r²SCAN predicts that rhombohedral Fe2Co2Ge [R-3m, No. 166] has a G-modulus of 89 GPa and a modulus of elasticity of 230 GPa.
r²SCAN gives monoclinic Pt6Si5 [P21/m, No. 11] a G-modulus of 77.9 GPa and a modulus of elasticity of 207 GPa.
r²SCAN gives rhombohedral ScAl2CON [R3m, No. 160] a G-modulus of 133 GPa and a modulus of elasticity of 324 GPa.
r2SCAN+rVV10 predicts that cubic CsSnCl3 [Pm-3m] has a G-modulus of 12 GPa and a modulus of elasticity of 31 GPa.
r²SCAN predicts that Zr3Ti2Ga3 [P63/mcm] has a G-modulus of 76 GPa and a modulus of elasticity of 188 GPa.
r2SCAN+U predicts that monoclinic V2OF8 [P2/c, No. 13] has a G-modulus of 4 GPa and a modulus of elasticity of 10 GPa.
r²SCAN gives cubic Li2RhGe [F-43m, No. 216] a G-modulus of 41.9 GPa and a modulus of elasticity of 110 GPa.
r²SCAN gives tetragonal FeNi4Zn3 [P4/mmm, No. 123] a G-modulus of 61 GPa and a modulus of elasticity of 163 GPa.
r²SCAN gives Ni4Ir [I4/m] a G-modulus of 106 GPa and a modulus of elasticity of 276 GPa.
When MgSiO3 (Pnma) is measured, the shear modulus is 177 GPa (Brillouin scattering). When MgSiO3 (phase not stated) is measured, the Young's modulus is 90 GPa (ceramic). r²SCAN predicts that bridgmanite (MgSiO3) [Pnma] has a G-modulus of 177 GPa and a modulus of elasticity of 432 GPa.
r2SCAN+U gives orthorhombic Sr4Mn3O10 [Cmce, No. 64] a G-modulus of 61 GPa and a modulus of elasticity of 156 GPa.
r²SCAN predicts that monoclinic Lu2BeSi [P21/m, No. 11] (without spin polarization) has a G-modulus of 60 GPa and a modulus of elasticity of 145 GPa.